Computed values

LuF<sub>3</sub> in P-3m1, (11-20) surface plane, 3.9 Å slab; r²SCAN; theoretical minimum direct energy gap 7.345 eV
CsCl-type MgAu; GGA-PBEsol; volume 17 Å^3/atom; vs measured: volume = 17.31 Å³/atom (diffraction)
monoclinic ZrO<sub>2</sub>; HSE06@PBE; theoretical minimum direct energy gap 5.622 eV; vs measured: smallest direct gap = 5.3 eV (monoclinic, electron energy loss spectroscopy)
C11b WSi<sub>2</sub>, (001) surface plane, 15.6 Å slab; r2SCAN+SOC (remark: doubtful: it includes the strain energy of another functional's geometry); surface energy σ 2.7 J m-2
Ti<sub>7</sub>NbN<sub>8</sub> in C2/m, neutral vacancy on the Ti sublattice (site 2 of 4), 32 atoms per supercell, pure elements as reference; PET-MAD-S 1.6 (machine-learned potential); formation energy 3.1 eV
Sc<sub>2</sub>O<sub>3</sub> in R3m, (11-20) surface plane, 5.1 Å slab; rigid-ion Morse (force field); surface energy σ 1.3 J m-2
Sb2SeTe2 in R3m, sheet, 1 layer; PBE+D3(BJ) (remark: doubtful); electron affinity 4.0 eV
Ga<sub>6</sub>P<sub>5</sub>As in C2; HSE06@PBE; theoretical minimum direct energy gap 2.142 eV
ordered Ta<sub>0.5</sub>Nb<sub>0.5</sub>Al<sub>3</sub> in C2/m, (010) surface plane, 5.8 Å slab; r²SCAN; workfunction 4.4 eV
ZnSnSb2 in I-42d, (110) surface, 4.4 Å film; SCAN (remark: doubtful: it includes the strain energy of another functional's geometry); surface energy σ 0.5 J m-2
Mg3CdZn2Se6 in P3m1, neutral Se vacancy (site 2 of 6), 36-atom cell; GGA-PBEsol; theoretical maximum gap around the Fermi energy 1.288 eV; theoretical energy of the lowest unoccupied state relative to the highest occupied state 1.288 eV
hexagonal MoP, (11-20) surface plane, 6.4 Å slab; GGA-PBE; average DOS within approximately ±0.2 eV of the Fermi level 0.755 states/eV per atom